{"compound": "Ta3In2Se6", "space_group": "R32", "method": "HSE06", "remark": "doubtful: this method may have relaxed the cell to another structure than the given one", "electronic DOS in a window of about ±0.4 eV centered on the Fermi energy [states/eV per atom]": 0.255}
{"compound": "Co7Ni2Cu", "space_group": "P3m1", "system": "uniaxial [0001] strain of -3.6%, laterally clamped", "method": "PBEsol", "net magnetization [μ_B/atom]": 1.2}
{"compound": "ZrTaW2C4", "space_group": "C2/m", "system": "P = 4.5 GPa", "method": "r2SCAN", "electronic DOS in a window of about ±0.2 eV centered on the Fermi energy [states/eV per atom]": 0.213}
{"compound": "Ag2GeS3", "space_group": "Cmc2_1", "system": "-3.6% strain applied along the [010] axis", "method": "HSE06", "theoretical minimum vertical band gap [eV]": 1.868, "E_strain [meV atom⁻¹]": 4.554, "σ (uniaxial, tension positive) [GPa]": -1.707, "experiment": "unstrained Ag2GeS3 (Cmc21): smallest direct gap 2.13 eV (powder, UV-vis diffuse reflectance)"}
{"compound": "Cr4Ge2CN", "space_group": "P-3m1", "system": "spin polarization neglected", "method": "PBEsol", "volume per atom [Å³ per atom]": 11}
{"compound": "Pd9Pb2Ge", "space_group": "P-3m1", "method": "r2SCAN", "electronic DOS in a window of about ±0.4 eV centered on the Fermi energy [states/eV per atom]": 0.445}
{"compound": "Rh4NiAl5", "space_group": "P4/mmm", "method": "vdW-DF-C09", "electronic DOS in a window of about ±0.2 eV centered on the Fermi energy [states/eV per atom]": 0.372}
{"compound": "LiTaS3", "space_group": "R3c", "method": "HSE06", "theoretical VBM–CBM gap [eV]": 1.7}
{"compound": "HfZr7", "space_group": "Immm", "method": "r2SCAN", "ΔEf [eV atom⁻¹]": 0.0}
{"compound": "YAlN2", "space_group": "C2/m", "method": "PBEsol", "remark": "without LO-TO splitting", "top zone-centre optical mode [cm-1]": 696}
{"compound": "VTeS", "space_group": "P2/m", "system": "ferromagnetic (010) sheets with alternating magnetization", "method": "HSE06+D3(BJ)", "net magnetization [μ_B/atom]": 0.1}
{"compound": "molybdenum (Mo)", "space_group": "P6_3/mmc", "method": "PBEsol", "electronic DOS in a window of about ±0.2 eV centered on the Fermi energy [states/eV per atom]": 1.294, "mean Fermi velocity ⟨vF⟩ [10⁵ m/s]": 5.163, "structural energy difference ΔE relative to the bcc phase [meV atom⁻¹]": 441.8}
{"compound": "As8O8Te3S", "space_group": "P4/mmm", "method": "PBEsol", "electronic DOS in a window of about ±0.4 eV centered on the Fermi energy [states/eV per atom]": 0.119}
{"compound": "A15 V3Sn", "space_group": "Pm-3n", "method": "LDA", "remark": "doubtful: it includes the strain energy of another functional's geometry", "ΔEf [eV atom⁻¹]": -0.1, "experiment": "formation enthalpy -66.9 kJ/mol, or -0.173 eV/atom (cubic, 298 K)"}
{"compound": "Mo4S3", "space_group": "R-3m", "method": "rev-vdW-DF2", "ΔEf [eV atom⁻¹]": -0.2}
{"compound": "Ca2ScSbO6", "space_group": "P4/mmm", "method": "PBEsol", "ΔEf [eV atom⁻¹]": -2.6}
{"compound": "C9H8BrNO2", "space_group": "P-1", "system": "at 2 GPa", "method": "r2SCAN+D3(BJ)", "remark": "doubtful: the cell isn't fully relaxed", "directional harmonic mean hole mass ⟨1/mh*⟩⁻¹ [m_e]": 1.118}
{"compound": "rock-salt YSe", "space_group": "Fm-3m", "system": "-1.6% uniaxial strain along [001]", "method": "HSE06", "theoretical VBM–CBM gap [eV]": 0.0, "experiment": "unstrained YSe (Fm-3m): band gap 0 eV (a metal, no gap)"}
{"compound": "TaPd2Au", "space_group": "R-3m", "method": "r2SCAN", "electronic DOS in a window of about ±0.2 eV centered on the Fermi energy [states/eV per atom]": 0.620, "mean Fermi velocity ⟨vF⟩ [10⁵ m/s]": 5.800, "shear modulus (VRH average) [GPa]": 48.39, "polycrystalline Young's modulus (Hill) [GPa]": 132.8, "c11 [GPa]": 245.2, "c12 [GPa]": 150.6}
{"compound": "HfZr2PdNi3Sb4", "space_group": "Pm", "method": "SevenNet-l3i5 (machine-learned potential)", "volume per atom [Å³ per atom]": 20}
{"compound": "Co3PtAl4", "space_group": "Pmmm", "method": "SevenNet-0 (machine-learned potential)", "remark": "doubtful: it relaxed to a cell whose proportions differ from the given one's by over 8%", "lowest optical phonon frequency at Γ (imaginary shown as negative) [cm-1]": 50.66}
{"compound": "CsKGe2As2", "space_group": "P3m1", "method": "r2SCAN", "median optical transition energy E_med [eV]": 3.549}
{"compound": "C4H8N10O8", "space_group": "P-1", "system": "P = 3 GPa", "method": "r2SCAN+D3(BJ)", "maximum first-shell bond length around carbon [Å]": 1.441, "relative volume change [%]": -10.35}
{"compound": "Cr4AgHgSe8", "space_group": "F-43m", "system": "↑↑ spin arrangement", "method": "r2SCAN", "net magnetization [μ_B/atom]": 0.8}